Calculated properties

Nb-Sn compound NbSn2 (I4/mmm, no. 139) | r2SCAN | volume 20.7 Å³ per atom; vs experiment: NbSn2 (Fddd): volume = 22.12 Å³/atom (diffraction)
rubidium magnesium bismuth chloride (RbMgBiCl6) (P312, no. 149), 1.5 GPa | MACE-MPA-0 (machine-learned potential) | volume 30.7 Å³ per atom
CrAu4 (I4/m), spins up-up-down | r2SCAN | calculated band gap 0.00 eV
Si-III, [110] axis strained uniaxially by +1.5% | PBEsol | energy relative to the unstrained cell 1.949 meV/atom | uniaxial stress, positive in tension 2.310 GPa
Co-Pt compound Co2Pt (P-3m1, no. 164), (0001) in-plane biaxial strain of -1% | PBEsol (remark: doubtful) | magnetocrystalline anisotropy (positive for an easy axis) 0.220 meV/atom | magnetocrystalline anisotropy per volume (positive for an easy axis) 2.902 MJ/m³ | energy relative to the unstrained cell 4.158 meV/atom
GeSi10C5 (P3m1), at 8 GPa | vdW-DF3-opt2 | density of states within about 0.4 eV of the Fermi level 0.257 states/eV per atom
ZrSnSe2Te2 (P-3m1) | rev-vdW-DF2 | density of states within about 0.2 eV of the Fermi level 0.379 states/eV per atom
V-Fe compound V15Fe (Cmmm, no. 65) | MS0 | density of states within about 0.4 eV of the Fermi level 1.443 states/eV per atom
SrRuTeO6 (P312, no. 149) | r2SCAN (remark: doubtful) | electron effective mass 2.66 electron masses
Tl5AgO2Te (P4/mmm) | MACE-MPA-0 (machine-learned potential) (remark: without LO-TO splitting) | highest zone-center phonon 464 cm⁻¹
Sc-Zr-Cd compound Sc4ZrCd5 (P4/mmm, no. 123) | MACE-MPA-0 (machine-learned potential) | shear modulus (Hill average) 32.16 GPa | Young's modulus (Hill average) 83.93 GPa | elastic constant C11 87.31 GPa | elastic constant C12 62.17 GPa | elastic constant C13 64.28 GPa | elastic constant C33 88.85 GPa
SiSn (P63mc, no. 186) | GFN1-xTB (tight binding) | shear modulus (Hill average) 22.92 GPa | Young's modulus (Hill average) 61.41 GPa | elastic constant C11 95.63 GPa | elastic constant C12 50.91 GPa | elastic constant C13 42.99 GPa | elastic constant C33 109.9 GPa